First-principles data

According to SevenNet-0 (machine-learned potential), D1a WNi$_4$ has a V/N of 11.7 Å³/atom. Measurements on it find a volume of 11.67 Å³/atom (diffraction). At the PBEsol level, Zn$_2$YSi$_2$ (P4/mmm) shows a V/N of 16.9 Å³/atom. At the HSE06 level, ZrTaSi (I4/mmm) ([001], [100] shear strain component = +1.5%) shows a min. optical phonon freq. at Γ (imag. as negative) of 138.1 1/cm. At the HSE06+D3(BJ) level, GeP (R3m) (remark: doubtful: it includes the strain energy of another functional's geometry) shows a heat of formation of 0.01 eV/atom. Experimentally, GeP (C2/m) has a formation enthalpy of -24.3 kJ/mol (give or take 0.016, relative to white phosphorus, at 298 K, from the dissociation pressure). At the r²SCAN level, AgAuCuSbSe$_4$ (P222) (in the unit cell of AgAuCuSbTe$_4$) shows a density of states within about 0.2 eV of the Fermi energy of 0.764 states/eV per atom. According to evGW0@r²SCAN, Sn$_2$Pb$_3$GeTe$_6$ (P1) has a calculated VBM–CBM gap of 0.49 eV. According to r²SCAN+D3(BJ), Sr$_2$PdO$_4$ (Cmmm) has a calculated minimum direct energy gap of 1.192 eV. According to r²SCAN, ZrPt$_8$ (I4/mmm) (in the unit cell of WPt$_8$) has an average nearest-neighbour interatomic distance of 2.771 Å and an average distance from the Zr site to its 12 nearest neighbors of 2.774 Å.